Simulation summary

compound, space group, case, theory, remark, result, experimental value
hexagonal LaAgO2, P63/mmc, "neutral Ag vacancy, calculated in a cell of 32 atoms", DFT-PBEsol, doubtful, net spin magnetisation per cell 0.000 μB; largest on-site spin moment 0.000 μB, -
rosiaite-type PbSb2O6, -, -, DFT-PBEsol, -, volume per atom 14.6 Å^3/atom, volume = 14.49 Å³/atom (diffraction)
monoclinic SnSiO4, Pc, -, DFT-PBEsol, -, calculated band-gap energy 2.82 eV, -
pre-perovskite PbTiO3, I4/m, "Bi substituting for Pb, 1 in 8", DFT-PBE, -, unit-cell edge length a 12.60 Å; c-axis length 3.818 Å; average bond length at the dopant site (5 nearest neighbors) 2.330 Å; relative variation of the volume per atom -0.932 %, -
Bi3Sb3Se4Te5, P1, "neutral Se interstitial, 30-atom cell", hybrid DFT (HSE06), -, calculated largest energy gap near the Fermi level 0.597 eV; calculated occupied-unoccupied gap 0.597 eV, -
Hf3VSe8, -, "As substituting for Se (next to 3 Hf) in a sheet, 12.5% As", DFT-PBEsol, -, spin polarization near the Fermi level 37.11 %, -
orthorhombic SnSi3O8, Immm, "neutral Si vacancy (4-fold site), calculated in a cell of 36 atoms", DFT-PBE, "doubtful: the moment doesn't fit the electron count, so bands are partly filled on this k-mesh", net spin magnetisation per cell 1.706 μB; largest on-site spin moment 0.400 μB, -
trigonal TiWCu, P3m1, -, DFT-PBEsol, -, DOS within ~0.4 eV of E_F 1.085 states/eV per atom, -
triclinic Bi2Sb2SeTe5, P-1, "Pb dopant on a Bi site, substituted fraction x = 1/6", TPSS, doubtful: it includes the strain energy of another functional's geometry, substitution energy 0.18 eV, -
Ni2CuZn3, P4/mmm, -, BLYP, -, DOS within ~0.2 eV of E_F 0.346 states/eV per atom, -
trigonal CaV2As2, P-3m1, "(11-20) slab, 7.9 Å thick", DFT-PBEsol, -, calculated band-gap energy 0.00 eV, -
tetragonal BaTaNO2, P4/mmm, -, DFT-PBE, -, heat of formation -2.39 eV/atom, -
orthorhombic NbW2Mo2, Fmm2, -, PET-OMat-S (machine-learned potential), -, volume per atom 16.4 Å^3/atom, -
Ta3Se5S, -, sheet, DFT-PBEsol, doubtful: the cell and its end members may not have kept one structure, mixing energy relative to isostructural TaS2 and TaSe2 sheets -0.016 meV/atom, -
cubic BSb, -, "(1 1 0) slab, 9.2 Å thick", WC, doubtful: it includes the strain energy of another functional's geometry, γ_surf 1.37 J/m², -
monoclinic La2Au6SnSiAl2, C2/m, -, DFT (r2SCAN), -, DOS within ~0.4 eV of E_F 0.357 states/eV per atom, -
spinel Zn2SnO4, -, "neutral antisite Zn on the Sn sublattice, vs. pure elements, 28 atoms/cell", TPSS, doubtful: it includes the strain energy of another functional's geometry, formation enthalpy 3.13 eV, -
D03 Fe3Si, -, -, DFT-PBE, -, volume per atom 11.1 Å^3/atom, volume = 11.34 Å³/atom (diffraction)
cubic S, Pm-3m, "(0 0 1) slab, 20.3 Å thick", DFT (r2SCAN), "doubtful: the cells may differ in a second way, such as a distortion that only some of them made, so their differences needn't come from the stated change", DOS within ~0.2 eV of E_F 0.414 states/eV per atom, -
orthorhombic Cd2GaTaP4, Pmm2, "Ge dopant on a Ga site, substituted fraction x = 1/4", r2SCAN+rVV10, -, net spin magnetisation per cell 1 μB; largest on-site spin moment 0.159 μB, -
trigonal HgZnSe2, P3m1, -, SevenNet-l3i5 (machine-learned potential), -, lowest zone-centre optic mode frequency (negative when imaginary) 33.86 cm⁻¹, -
monoclinic Pb9Cd3Se4S2Te6, C2/m, -, DFT-PBEsol, -, volume per atom 28.8 Å^3/atom, -
rutile GeO2, P42/mnm, "(1 0 0) slab, 11.2 Å thick", DFT-PBE, -, E_vac − E_VBM 8.28 eV, -
trigonal PbAs2O6, P-31m, -, DFT-PBE, -, Hill shear modulus 53.15 GPa; VRH Young's modulus 137.4 GPa; elastic stiffness constant C11 237.9 GPa; elastic stiffness constant C12 97.75 GPa; elastic stiffness constant C13 59.54 GPa; elastic stiffness constant C33 136.5 GPa, -